PBE0 gives AlFeNbMg (space group F-43m, cubic) a calculated band gap Eg of 1.7 eV.
DD-r2SCANH gives AgHS (space group Pmc21, orthorhombic) a calculated Eg^dir of 2.647 eV.
GAM predicts that Zn4Sc3Si4 (space group Immm, orthorhombic) has an average DOS within approximately ±0.4 eV of the Fermi level of 0.486 states/eV per atom.
MACE-MPA-0 (machine-learned potential) gives MnCo2Pd4Pt (space group Fmm2) a lowest ω_opt(Γ) (< 0 if imaginary) of -41.16 cm^-1.
HSE gives AlBiBr6 (space group R-3, rhombohedral) a calculated Eg^dir of 3.453 eV and a median ħω of optical transitions of 5.761 eV.
SevenNet-0 (machine-learned potential) predicts that MoWCd2N4 (space group P-6m2, hexagonal) (remark: doubtful: it relaxed to a cell whose proportions differ from the given one's by over 8%; without LO-TO splitting) has a highest Γ-point phonon frequency of 719 cm^-1.
GGA-PBEsol predicts that Sn5C4O (space group Immm, orthorhombic) ((001) plane strained biaxially by -1.5%) has an average DOS within approximately ±0.2 eV of the Fermi level of 0.136 states/eV per atom, a ΔE vs. the undeformed cell of 6.134 meV per atom and an avg. in-plane stress (+ = tension) of -4.939 GPa.
PET-OMat-S (machine-learned potential) gives Co4VGe6 (space group I-42m, tetragonal) an elastic constant C44 of 57.01 GPa, a Hill-averaged Poisson ratio of 0.318, a longitudinal wave speed cL in a polycrystal of 5.418 km s⁻¹, a polycrystalline transverse sound velocity of 2.798 km s⁻¹ and a Debye temperature (elastic) of 381.1 K.
r²SCAN gives A15 PtMo3 (space group Pm-3n, cubic) ((001) plane strained biaxially by -1%) a mean atomic volume of 15 A^3/atom. In the lab, unstrained PtMo3 (Pm-3n) shows a volume of 15.50 Å³/atom (diffraction).
PET-OMat-S (machine-learned potential) gives Sn3Ag2Au2 (space group Amm2, orthorhombic) a mean atomic volume of 23 A^3/atom.
GGA-PBEsol predicts that FeNb6Sb2 (space group P-62m, hexagonal) has an average DOS within approximately ±0.2 eV of the Fermi level of 0.725 states/eV per atom.
rev-vdW-DF2 predicts that SnGe3Se2Te2 (space group R3m, rhombohedral) has a mean atomic volume of 26 A^3/atom.
GGA-PBEsol gives YPt3B2 (space group P6/mmm) an elastic constant C33 of 347.0 GPa, an elastic constant C44 of 97.32 GPa, a Hill-averaged Poisson ratio of 0.313, a longitudinal wave speed cL in a polycrystal of 5.079 km s⁻¹, a polycrystalline transverse sound velocity of 2.649 km s⁻¹ and a Debye temperature (elastic) of 367.6 K.
TASK gives V2SSe3 (space group Pmn21, orthorhombic) ((001) plane strained biaxially by +3%) (remark: doubtful: the average over energy may be far from the value at the Fermi level itself, and can even change the other way) an average DOS within approximately ±0.4 eV of the Fermi level of 0.505 states/eV per atom.
PET-OMat-S (machine-learned potential) gives Cr5Ge3C (space group P63/mcm) (-2.4% uniaxial strain along [0001]) a ΔE vs. the undeformed cell of 5.481 meV per atom and a uniaxial stress σ (positive in tension) of -6.196 GPa.
GGA-PBEsol predicts that MoP2 (space group Cmc21, orthorhombic) (at 12 GPa) has an average DOS within approximately ±0.2 eV of the Fermi level of 0.154 states/eV per atom.